DFT results

Compound & Space group & Method & Result & measured \\
\hline
Mg3Rh2CuIn3 & #189 & r²SCAN & first-neighbor distance r(Cu–In) 2.70 Å; first-neighbor distance r(Rh–In) 2.74 Å; first-neighbor distance r(Mg–Rh) 2.85 Å & - \\
Sr5Fe4WO15 & #12 & r²SCAN+U & Fe 3d electron count per atom (filled states) 5.6; DOS-weighted average of E − E_VBM over occupied Fe 3d states -5.73 eV; W 5d electron count per atom (filled states) 3.0; DOS-weighted average of E − E_VBM over occupied W 5d states -5.20 eV; O 2p electron count per atom (filled states) 5.1; DOS-weighted average of E − E_VBM over occupied O 2p states -2.73 eV & - \\
Y6Si2BiTe3 & #12 & r²SCAN+rVV10 & bulk modulus K 65 GPa & - \\
YSbAs2 & #6 & HSE & calculated band-gap energy 0.00 eV & - \\
Ac4GaCl5 & #71 & r²SCAN+rVV10 & enthalpy of formation -1.99 eV atom⁻¹ & - \\
AcO(NO3) & #59 & HSE & calculated band-gap energy 4.02 eV & - \\
Au4ZnIn & #11 & r²SCAN & reflectivity at 450 nm 64 %; reflectivity at 550 nm 73 %; reflectivity at 633 nm 77 %; reflectivity at 650 nm 77 % & - \\
Pd2SnSb & #57 & r²SCAN & 400–700 nm absorption cross section per volume of a sphere in water in the small-particle limit 21 μm²/μm³; 700–1350 nm absorption cross section per volume of a sphere in water in the small-particle limit 4.6 μm²/μm³ & - \\
ScTi2AuN & #123 & r²SCAN & N 2p electron count per atom (filled states) 4.2; occupied N 2p band center relative to the Fermi level -5.06 eV & - \\
In2AlCrO6 & #146 & r²SCAN+U & net magnetization 0.33 T & - \\
CaRhAsF & #129 & r²SCAN & g(EF) 0.45 per eV per atom & - \\
BaMnFeF7 & #14 & r²SCAN+U & G 21.1 GPa; Young's modulus (Y) 56.4 GPa; Poisson coefficient 0.34; density 4.58 g/cm^3; bulk modulus B 56.6 GPa; universal elastic anisotropy (AU) 1.4 & - \\
Mg5Ir6Sn & #65 & r²SCAN & unscreened Drude plasma frequency ħω_p 6.98 eV; smallest principal value of unscreened ħω_p 6.90 eV; lowest plasmon frequency 18.90 eV; −ε1/ε2 at 633 nm 0.02; solar energy absorption of an opaque layer 34 %; fraction of daylight transmitted by a 10-nm-thick film 31 % & - \\
CdTiO3 (cadmium metatitanate) & #26 & r²SCAN & average volume per atom 11.0 A^3/atom & CdTiO3 (Pna21): volume = 11.03 Å³/atom (diffraction) \\
Ti2Pd3Sn & #164 & r²SCAN & bulk modulus K 152 GPa & - \\
SnGeO3 & #15 & r²SCAN & average volume per atom 14.6 A^3/atom & - \\
BaBi2Ga2O7 & #5 & r²SCAN & mean Bader charge on barium atoms 1.69 e; mean Bader charge on bismuth atoms 1.78 e; mean Bader charge on gallium atoms 1.90 e; mean Bader charge on oxygen atoms -1.29 e & - \\
C6H8N10 & P21/c & r²SCAN+rVV10 & first-neighbor distance r(H–N) 1.01 Å; first-neighbor distance r(C–N) 1.32 Å & - \\
La2NiRhGe4 & Amm2 & r²SCAN & average interband dielectric loss factor ε″ over the 800–2500 nm band 26 & - \\
PaIO6 & #148 & r²SCAN & first-neighbor distance r(I–O) 1.87 Å; first-neighbor distance r(Pa–O) 2.16 Å & - \\
Ba3As2S8 & R-3m & r²SCAN+rVV10 & mean Bader charge on barium atoms 1.55 e; mean Bader charge on arsenic atoms 1.26 e; mean Bader charge on sulfur atoms -0.90 e & - \\
BaAg5Sn2 & #71 & r²SCAN & reflectivity at 450 nm 45 %; reflectivity at 550 nm 59 %; reflectivity at 633 nm 62 %; reflectivity at 650 nm 62 % & - \\
SrPdAg2In & #44 & r²SCAN & 400–700 nm absorption cross section per volume of a sphere in water in the small-particle limit 31 μm²/μm³; 700–1350 nm absorption cross section per volume of a sphere in water in the small-particle limit 3.9 μm²/μm³ & - \\
Ti2AsTe6 & #12 & r²SCAN+rVV10 & unscreened Drude plasma frequency ħω_p 2.08 eV; smallest principal value of unscreened ħω_p 1.26 eV; lowest plasmon frequency 17.52 eV; solar energy absorption of an opaque layer 54 %; fraction of daylight transmitted by a 10-nm-thick film 39 %; hyperbolic bandwidth 0.00 eV & - \\